| compound | space group | case | functional | computed band gap Eg [eV] | measured |
|---|---|---|---|---|---|
| orthorhombic Au3AgBi2In2 | Pmmm | - | HSE06 | 0.00 | - |
| monoclinic Co3Pt3Cu | Cm | - | HSE06 | 0.00 | - |
| trigonal HfZr2S6 | P-3m1 | - | HSE06 | 0.64 | - |
| GaAl2C | R-3m | - | HSE06 | 0.00 | - |
| cubic CoMgIn3 | Pm-3m | - | GW (G0W0 from PBEsol) | 0.00 | - |
| tetragonal Na2ZnF4 | I4/mmm | - | HSE06 | 6.15 | - |
| monoclinic MgGa2SiAs4 | C2 | - | LC-ωPBE | 5.79 | - |
| rhombohedral InGa6N7 | R3m | - | r2SCAN | 1.06 | - |
| trigonal Ga2TeSe | P-3m1 | pressurized to 8 GPa | HSE12s | 0.65 | GaTe0.5Se0.5 (alloy, monoclinic, C2/m): band gap = 1.8 eV (nanostructure, photoluminescence) |
| Mg2Sc2O5 | P63/mmc | - | r²SCANh | 4.28 | - |
| Ni3Au2CuSn2 | Pm | - | HSEsol | 0.00 | - |
| monoclinic PbHgS2 | P2_1/m | - | HSE06 | 1.19 | - |